We ran GLLB-SC on the point defect Ga_Al in AlCdSbSe (R3m) (25% Ga-doped) and found that its calculated largest eigenvalue gap in the neighborhood of the Fermi level is 0.910 eV and its calculated electronic gap between occupied and empty levels is 0.910 eV.
We ran r²SCAN on the neutral point defect V_Al (8-fold site) in Al4NiRh5 (P4/mmm) (40-atom supercell) and found that its density of states within about 0.4 eV of the Fermi energy is 0.401 states/eV per atom, its spin polarization near the Fermi level is -38.54 % and its largest local spin magnetic moment μ_spin is 1.125 μB.
When Sn3InCuAu (P3m1) is calculated with r²SCAN, the density of states within about 0.4 eV of the Fermi energy is 0.362 states/eV per atom.
When the neutral point defect Ga_Mg (next to 4 Ga and 8 Mg) in SnGaMg6 (P4/mmm) (32-atom supercell) is calculated with r²SCAN, the mean outward relaxation of the nearest neighbours around the defect is -0.031 Å and the maximum change in position of a host atom is 0.084 Å.
When SbTeSe (C2/m) is calculated with r²SCAN, the enthalpy of formation is -0.15 eV per atom.
When the neutral point defect Ga_In (site 3 of 5) in Ga2In5P5As2 (Cm) (42-atom host supercell, chemical potentials taken from the elemental phases) is calculated with SCAN+rVV10 (remark: doubtful: it includes the strain energy of another functional's geometry), the ΔE_f is -0.08 eV.
When the point defect Sc_Zr in InMn4Zr (F-43m) (1 in every 4 substituted) is calculated with HSE, the density of states within about 0.4 eV of the Fermi energy is 0.408 states/eV per atom, the spin polarization near the Fermi level is -36.34 %, the M_tot per cell is 60.1 μB and the largest local spin magnetic moment μ_spin is 4.179 μB.
We ran PET-OMat-S (machine-learned potential) on the neutral point defect V_In (4-fold site) in Ga4In3ZnBa2 (P-4m2) (30-atom host supercell, chemical potentials taken from the elemental phases) and found that its ΔE_f is 1.01 eV.
When α-SnO (P4/nmm) is calculated with r2SCAN+D3(BJ), the average volume per atom is 17.2 Å3/atom. In experiments on SnO (P4/nmm), the volume is 17.48 Å³/atom (diffraction).
When the neutral point defect Sr_i in ordered Ba0.5Sr2.5Mg2 (P4/mmm) (40-atom supercell) is calculated with GGA-PBEsol, the density of states within about 0.4 eV of the Fermi energy is 1.011 states/eV per atom.
When a nanosheet of PdPtTe3S (P3m1) (1-layer) is calculated with rev-vdW-DF2, the enthalpy of formation is -0.17 eV per atom.
We ran BLYP on the neutral point defect B_i in In3RhIr2Mg3 (P-62m) (27-atom host supercell, chemical potentials taken from the elemental phases) (remark: doubtful: it includes the strain energy of another functional's geometry) and found that its ΔE_f is -0.02 eV.
We ran HSE on the point defect Ti_Mn in Mn2MgO4 (Fddd) (1 in every 8 substituted) and found that its calculated electronic gap between occupied and empty levels is 1.871 eV, its M_tot per cell is 3 μB and its largest local spin magnetic moment μ_spin is 4.319 μB.
When the (100) surface of SrFeCoSi2 (I-4m2) (5.9 Å film) is calculated with r²SCAN (remark: doubtful), the surface formation energy is 1.38 J m-2.
When a (100) film of CaMg2Cu4 (about 13 Å thick (on the ordered crystal's own axes), with Li for the outermost Cu) is calculated with GGA-PBEsol, the average distance from each atom to its closest neighbor is 2.593 Å, the geometric thickness (center to center of the outermost atoms) is 13.14 Å and the distance from a substituted site to the nearest host atom in the film is 2.751 Å.
When GeSi2C3 (Cm) is calculated with GGA-PBEsol, the average volume per atom is 11.3 Å3/atom.